Calculated properties

DFT (r2SCAN) predicts that ordered Cs$_{0.5}$Rb$_{0.5}$AlS$_2$ (C2, no. 5) (uniaxial [010] strain of -2%) has an average volume per atom of 29.8 A^3/atom. r2SCAN+rVV10 predicts that CaPdSn (P4/nmm, no. 129) has an average volume per atom of 24.1 A^3/atom. hybrid DFT (HSE06) gives magnesium silicide (Fm-3m, no. 225) an average volume per atom of 21.1 A^3/atom. Measurements on Mg2Si (Fm-3m) find a volume of 21.34 Å³/atom (diffraction). hybrid DFT (HSE06) gives AuLiP$_2$ (C2/m, no. 12) an average volume per atom of 19.3 A^3/atom. SCAN+rVV10 predicts that Hf$_2$S$_3$ (R-3m, no. 166) has an average volume per atom of 19.9 A^3/atom. DFT (LDA) predicts that Cu2AgAlS4 (I-42m) has an average volume per atom of 18.2 A^3/atom. PBEsol+U gives EuAg3Ga (I4mm) an average volume per atom of 21.1 A^3/atom. DFT (r2SCAN) gives MgPb$_2$S$_2$Se (Immm, no. 71) an average volume per atom of 24.6 A^3/atom.